DFT results

[PBE+D3(BJ)] ordered GeS₁.₇₅Se₀.₂₅ [P3m1, no. 156], +2% (0001) biaxial strain: volume = 20.1 Å³/atom
[LDA] TiSi₂C₃ [I4̄m2, no. 119], +1% (001) biaxial strain: volume = 11.1 Å³/atom
[PBE] YPd₃Ge [P4mm, no. 99]: volume = 18.6 Å³/atom
[r2SCAN] gamma-CuTi-type ZrAg: volume = 20.0 Å³/atom; vs experiment: volume = 19.85 Å³/atom (diffraction)
[PBE] scandium orthoniobate [P4̄m2, no. 115]: volume = 10.8 Å³/atom
[r2SCAN] LiCo₆P₄ [P6̄m2, no. 187]: volume = 10.9 Å³/atom
[GFN1-xTB (tight binding)] TiS2 [P-3m1], +0.75% uniaxial strain along [11-20] (remark: doubtful: it relaxed to a cell whose proportions differ from the given one's by over 8%): volume = 17.4 Å³/atom; vs experiment: unstrained TiS2 (P-3m1): volume = 18.96 Å³/atom (diffraction)
[r2SCAN] HfZrTi2O8 [I-4m2]: volume = 12.2 Å³/atom
[PBE] ordered LiTa₀.₅Nb₀.₅O₃ [R3, no. 146], +0.75% (0001) biaxial strain: volume = 11.0 Å³/atom
[optB88-vdW] rock-salt PbTe [Fm-3m]: volume = 35.8 Å³/atom; vs experiment: volume = 33.90 Å³/atom (diffraction)
[PET-OMAD-S (machine-learned potential)] GaAlO3 [R3c], -1.5% biaxial strain in the (10-10) plane: volume = 8.9 Å³/atom
[PBEsol] ZrTi4N5 [I4/m]: volume = 9.9 Å³/atom
[EAM (force field)] NiAg₂Al₅ [Pmm2, no. 25] (remark: doubtful: it relaxed to a cell whose proportions differ from the given one's by over 8%): volume = 16.1 Å³/atom
[r2SCAN+D3(BJ)] In4S3Se3 [P2/m], +1.5% biaxial strain in the (001) plane: volume = 24.7 Å³/atom
[vdW-DF-cx] HfWO₅ [I4mm, no. 107]: volume = 19.3 Å³/atom
[PBEsol] Pb₃HgSe₄ [Pm, no. 6]: volume = 32.8 Å³/atom
[PET-MAD-S 1.6 (machine-learned potential)] SnSi2Ge3 [C222]: volume = 23.6 Å³/atom
[PBE+rVV10L] titanium monosilicide [Cmmm, no. 65]: volume = 14.5 Å³/atom
[PBE] CuAu-I-type IrMn, +2.4% (110) biaxial strain: volume = 13.7 Å³/atom; vs experiment: unstrained IrMn (P4/mmm): volume = 13.53 Å³/atom (diffraction)
[PBEsol] ordered CdS₀.₂₅Se₀.₂₅Te₀.₅ [R3m, no. 160]: volume = 30.2 Å³/atom
[MACE-MPA-0 (machine-learned potential)] W₂MoO₉ [Cmmm, no. 65]: volume = 15.6 Å³/atom
[PET-OMat-S+D3(BJ) (machine-learned potential)] ordered W₀.₅Mo₀.₅S₀.₅Se₁.₅ [P3m1, no. 156]: volume = 19.3 Å³/atom
[PET-OMAD-S (machine-learned potential)] Ti₃NbCo₁₂ [Cmmm, no. 65], at 5 gigapascals: volume = 10.9 Å³/atom
[PBEsol] Ba₂CeSnO₆ [P4/mmm, no. 123]: volume = 15.7 Å³/atom
[PW91] β-copper monochloride: volume = 20.4 Å³/atom; vs experiment: volume = 21.25 Å³/atom (diffraction)
[LDA] Pb₇S₄Se₃ [R3m, no. 160]: volume = 26.6 Å³/atom
[PBE] InAlN2 [I-42d]: volume = 13.1 Å³/atom
[PET-OMat-S (machine-learned potential)] Li2CeAs2 [P-3m1]: volume = 21.7 Å³/atom
[r2SCAN] TiRuO4 [P-421m], -1% biaxial strain in the (100) plane: volume = 10.4 Å³/atom
[PBEsol] ordered ScIn₀.₅Al₀.₅O₃ [P6̄m2, no. 187]: volume = 11.7 Å³/atom
[vdW-DF-cx] Ta₂VC₃ [P6̄, no. 174]: volume = 11.1 Å³/atom
[spline MEAM (force field)] β-elemental tantalum [P4₂/mnm, no. 136], under uniaxial strain of -3% in the [001] direction: volume = 18.4 Å³/atom; vs experiment: unstrained Ta (P-421m): volume = 18.41 Å³/atom (diffraction)